HSE06 gives NbO(PO4) (space group P21/c) a computed smallest valence-to-conduction band separation at the same k-point of 4.08 eV and a computed band-gap energy (incl. SOC) of 4.07 eV.
HSE06 predicts that orthorhombic ordered Mg₀.₇₅Cd₀.₂₅S (space group Cmmm) has a computed smallest valence-to-conduction band separation at the same k-point of 2.74 eV.
HSE06 predicts that tetragonal BaTiO₃ has a computed smallest valence-to-conduction band separation at the same k-point of 3.77 eV and a computed band-gap energy (incl. SOC) of 3.31 eV. Measurements on it find a smallest direct gap of 3.05 eV (298 K, optical absorption) and a band gap of 3.22 eV (perovskite).
HSE06 gives tetragonal SrFeO₄ (space group I4₁/a) a computed smallest valence-to-conduction band separation at the same k-point of 3.08 eV.
HSE06 gives monoclinic Li₄Sr₃Ge₂N₆ (space group Cm) a computed smallest valence-to-conduction band separation at the same k-point of 3.38 eV and a computed band-gap energy (incl. SOC) of 3.35 eV.
HSE06 gives AgCuGaAlS4 (space group P2221) a computed smallest valence-to-conduction band separation at the same k-point of 2.54 eV.
HSE06 predicts that tetragonal Pb₂TiO₄ (space group P4₂/mbc) has a computed smallest valence-to-conduction band separation at the same k-point of 2.80 eV and a computed band-gap energy (incl. SOC) of 2.58 eV.
HSE06 predicts that trigonal Au₂ScInO₄ (space group P3̄m1) has a computed smallest valence-to-conduction band separation at the same k-point of 2.91 eV, a computed band-gap energy (incl. SOC) of 1.29 eV, a mass density of 8.98 g/cm³ and a decomposition energy ΔE_d (compound minus competing phases) of 23 meV atom⁻¹.
r²SCAN predicts that tetragonal K₂AuTaO₄ (space group P4/mmm) has a computed smallest valence-to-conduction band separation at the same k-point of 2.59 eV and a computed band-gap energy (incl. SOC) of 2.15 eV.
HSEsol gives rhombohedral PbIn₃₂Sn₈S₃₁ (space group R3) a computed smallest valence-to-conduction band separation at the same k-point of 1.47 eV, a computed band-gap energy (incl. SOC) of 1.26 eV, a mass density of 5.06 g/cm³ and a decomposition energy ΔE_d (compound minus competing phases) of 18 meV atom⁻¹.
optB88-vdW predicts that orthorhombic ordered SnTe₀.₅Se₀.₅ (space group Pmc2₁) has a computed smallest valence-to-conduction band separation at the same k-point of 0.75 eV.
HSE06 predicts that rhombohedral Th₂CdZnAs₂N₂ (space group R3m) has a computed smallest valence-to-conduction band separation at the same k-point of 1.27 eV and a computed band-gap energy (incl. SOC) of 1.05 eV.
HSE06 gives orthorhombic Sr₃BeO₄ (space group Pnma) a computed smallest valence-to-conduction band separation at the same k-point of 5.00 eV and a computed band-gap energy (incl. SOC) of 4.99 eV.
r2SCAN+rVV10 gives monoclinic Cd₂Zn₂Te₃Se (space group C2) a computed smallest valence-to-conduction band separation at the same k-point of 1.31 eV.
HSE06+D3 gives Bi3AsO6 (space group P-1) a computed smallest valence-to-conduction band separation at the same k-point of 3.68 eV, a computed band-gap energy (incl. SOC) of 3.20 eV, a mass density of 7.91 g/cm³ and a decomposition energy ΔE_d (compound minus competing phases) of 47 meV atom⁻¹.
r²SCAN predicts that orthorhombic Al₂TeO₆ (space group Pnma) has a computed smallest valence-to-conduction band separation at the same k-point of 3.28 eV.
HSE06 predicts that RaTa2Se4 (space group Pbcm) has a computed smallest valence-to-conduction band separation at the same k-point of 0.94 eV and a computed band-gap energy (incl. SOC) of 0.60 eV.
HSE06 predicts that monoclinic AgCuMg₄In₂S₈ (space group Pm) has a computed smallest valence-to-conduction band separation at the same k-point of 2.54 eV and a computed band-gap energy (incl. SOC) of 2.53 eV.
HSE06 gives K3Ta3Si2O13 (space group P-62m) a computed smallest valence-to-conduction band separation at the same k-point of 4.58 eV, a mass density of 5.48 g/cm³ and a decomposition energy ΔE_d (compound minus competing phases) of 7 meV atom⁻¹.
HSE06 gives weberite-type Y₃TaO₇ (space group C222₁) a computed smallest valence-to-conduction band separation at the same k-point of 5.43 eV and a computed band-gap energy (incl. SOC) of 5.13 eV.
r²SCAN gives trigonal ZnTiTeO₆ (space group P321) a computed smallest valence-to-conduction band separation at the same k-point of 2.74 eV.
HSE06 predicts that rhombohedral Ba₃(AsO₄)₂ (space group R3̄m) has a computed smallest valence-to-conduction band separation at the same k-point of 6.49 eV.
HSE06 gives trigonal BiSI (space group P3̄m1) a computed smallest valence-to-conduction band separation at the same k-point of 2.07 eV. Experimentally, BiSI (Pnma) has a smallest direct gap of 1.63 eV (room-temperature photoluminescence peak).
r2SCANh predicts that RbNaGe2O5 (space group P21/c) has a computed smallest valence-to-conduction band separation at the same k-point of 4.75 eV, a computed band-gap energy (incl. SOC) of 4.72 eV and a mass density of 3.85 g/cm³.